Computed values

- rhombohedral In4NAs3 [R3m, rhombohedral], ε_biax = -2.4% in the (0001) plane, all other strains zero: r2SCAN (remark: without LO-TO splitting) top optical phonon 511 cm-1
- tetragonal CuGa2AsS2 [I-4m2, tetragonal], -2% [100] uniaxial strain: HSE06 computed smallest direct gap 1.139 eV, energy relative to the unstrained cell 2.956 meV/atom, uniaxial stress, positive in tension -2.350 GPa
- cubic MgTlF3 [Pm-3m, cubic]: PBEsol static permittivity 16.1
- ε-InSe, +2.4% [0001] uniaxial strain: r²SCAN+D3(BJ) (remark: without LO-TO splitting) top optical phonon 228 cm-1; vs lab value: unstrained InSe (P-6m2): highest zone-centre phonon = 226 cm⁻¹ (Raman scattering)
- monoclinic PbO2 [C2/m, monoclinic], +3% [010] uniaxial strain: WC density of states within about 0.2 eV of the Fermi level 0.194 states/eV per atom
- monoclinic HfZrTiS6 [Cm, monoclinic], +2.4% [010] uniaxial strain: PET-OMAD-S+D3(BJ) (machine-learned potential) energy relative to the unstrained cell 4.339 meV/atom, uniaxial stress, positive in tension 2.963 GPa
- hexagonal MoN2 [P-6m2, hexagonal]: DD-RSH-CAM computed smallest direct gap 1.590 eV
- tetragonal CoAu3 [P4/mmm, tetragonal]: PBEsol (remark: not the ground state) energy of formation 0.14 eV/atom